First-principles data

crystal; space group; system; method; remark; result; experiment
ZrNb2; Fd-3m; neutral Nb vacancy, 24-atom cell; PBEsol; -; DOS within ~0.4 eV of EF 1.278 states/eV per atom; -
φ-AgIn2; -; -; PBEsol; -; "lattice parameter a 6.818 Å; c-axis lattice parameter 5.598 Å; density 8.613 g cm⁻³; average nearest-neighbor distance ⟨dNN⟩ 2.889 Å; separation of the closest pair of atoms 2.799 Å"; a = 6.883, c = 5.615 Å (CuAl2 type)
hexagonal LiO; -; point defect Li_{i}×, 32-atom cell; PBE; -; "net μ_spin per cell 1 Bohr magnetons; maximum spin magnetic moment on a single atom 0.347 Bohr magnetons"; -
cubic BH4K; F-43m, no. 216; (110) facet, 11.9 Å film; PET-MAD-S 1.6 (machine-learned potential); -; surface energy γ 0.29 J/m²; -
AlBSb2; P-4m2, no. 115; -; PBEsol; -; V/N 23.3 Å³/atom; -
double perovskite La2MgO6Ti; -; (010) facet, 5.6 Å film; PBE; -; calculated min. direct gap 3.421 eV; -
AsGa2P; P3m1, no. 156; (11-20) facet, 7.8 Å film; PBEsol; -; surface energy γ 0.66 J/m²; -
Al4W; I4/m, no. 87; (110) facet, 4.6 Å film; PBE; -; "average nearest-neighbor distance ⟨dNN⟩ 2.662 Å; separation of the film's two opposite outermost atomic planes 3.554 Å; separation of the closest pair of atoms 2.652 Å"; -
GeRu2Si; P21, no. 4; (001) facet, 9.5 Å film; vdW-DF-cx; doubtful: it includes the strain energy of another functional's geometry; surface energy γ 2.56 J/m²; -
PtIn2; Fm-3m; -; PBEsol; -; DOS within ~0.4 eV of EF 0.416 states/eV per atom; -
Sn2S3Se; Cm; sheet, 4 layers; r2SCAN+D3(BJ); doubtful; E_vac − E_CBM 5.10 eV; -
BaO3Ta; R-3m, no. 166; under -2% of biaxial strain in the (111) plane; PBEsol; -; DOS within ~0.4 eV of EF 0.221 states/eV per atom; -
AgO4Sr2; I4/mmm, no. 139; (001) facet, 18.7 Å film; PBE; -; E_vac − EF 4.10 eV; -
MoCrAl; I4mm; (110) surface, 8.8 Å film; PBE; doubtful; E_vac − EF 4.78 eV; -
Ge2HfSi2Ti; F222, no. 22; (110) facet, 8.7 Å film; PBEsol; -; DOS within ~0.2 eV of EF 0.545 states/eV per atom; -
C2Hf2NZr; C2/m, no. 12; -; r2SCAN; -; "average distance between N and its 6 nearest neighbours 2.317 Å; average distance between C and its 6 nearest neighbours 2.307 Å"; -
MnP-type NiSi; -; point defect Ga_{Si}, 1 in 16; r2SCAN; doubtful: the k-mesh, or the interpolation on it, may be too coarse; "lattice parameter a 5.154 Å; cell length b 3.310 Å; c-axis lattice parameter 5.617 Å"; -
InGaO3; R32; -; HSE06@PBE; -; calculated electronic band gap 3.29 eV; InGaO3 (β-Ga2O3 type, C2/m): band gap = 3.3 eV (approximate)
α-cristobalite-like CO2; -; (001) facet, 4.2 Å film; MACE-MPA-0 (machine-learned potential); -; surface energy γ -0.64 J/m²; -
LiAlO2; P41212; (001) surface, 9.4 Å film; PBEsol; -; ionization potential (IP) 6.34 eV; -
coloradoite (HgTe); -; -; PBEsol; -; V/N 34.6 Å³/atom; volume = 34.01 Å³/atom (diffraction)
O6Se2Sn; Pa-3, no. 205; point defect In_{Sn}, 1 in 4; PBE; -; "net μ_spin per cell 0.998 Bohr magnetons; maximum spin magnetic moment on a single atom 0.054 Bohr magnetons"; -
MoTe4W; Pmma, no. 51; 2D sheet, 3 layers; vdW-DF; doubtful; harmonic mean of the directional hole effective masses 0.567 m_e; -
GaAlN2; P3m1; (11-20) surface, 4.8 Å film; PBEsol+D3(BJ); doubtful: it includes the strain energy of another functional's geometry; surface energy γ 2.59 J/m²; -
Al9MoNbTaTi4; Pmmm, no. 47; -; PBE; -; V/N 16.1 Å³/atom; -
LaCu2Si2; I4/mmm; Ge substituting for Si, 1 in 10; revPBE+D3(BJ); doubtful: it includes the strain energy of another functional's geometry; substitutional energy 0.09 eV; -
As4Ga5P; R3m, no. 160; -; PBE; -; electron effective mass 0.03 m_e; -
LiIr; P-6m2; (11-20) surface, 7.9 Å film; SevenNet-l3i5 (machine-learned potential); -; surface energy γ 1.95 J/m²; -
orthorhombic GePd; -; -; PBEsol; -; DOS within ~0.2 eV of EF 0.238 states/eV per atom; -
CoNiSi4; P4/mmm; -; SCAN; -; DOS within ~0.4 eV of EF 0.183 states/eV per atom; -
GaIn3Se2Te2; P3m1, no. 156; point defect Ge_{In} (next to 1 In and 3 Te), 1 in 12; LDA; doubtful: the moment doesn't fit the electron count, so bands are partly filled on this k-mesh; "net μ_spin per cell 0.662 Bohr magnetons; maximum spin magnetic moment on a single atom 0.144 Bohr magnetons"; -
NiAl; -; (110) film, about 8 Å thick, with Ga for the outermost Al; PBE; -; DOS within ~0.2 eV of EF 0.528 states/eV per atom; -